crystal, space group, system, method, remark, result, measured
W4Ti, R-3m, -, EAM (force field), -, elastic constant C44 117.4 GPa; Poisson's ratio (Hill average) 0.275; longitudinal speed of sound in a polycrystal 5.050 km/s; transverse speed of sound in a polycrystal 2.812 km/s; elastic Debye temperature 368.1 K, -
zinc sulphide, "F-43m, no. 216", at the lattice parameters of ZnSe, DFT (LDA), -, hole mass (harmonic mean over directions) 0.299 m_e, "unstrained ZnS (zincblende, F-43m): hole mass 0.59 m_e (300 K)"
cubic magnesium silicide, -, -2.25% (001) biaxial strain, DFT (LDA), -, volume 20 Å³ per atom, unstrained Mg2Si (Fm-3m): volume 21.22 Å³/atom (diffraction)
rock-salt barium sulfide, -, -2% (001) biaxial strain, DFT-PBE, doubtful, mean electron effective mass 0.43 electron masses, -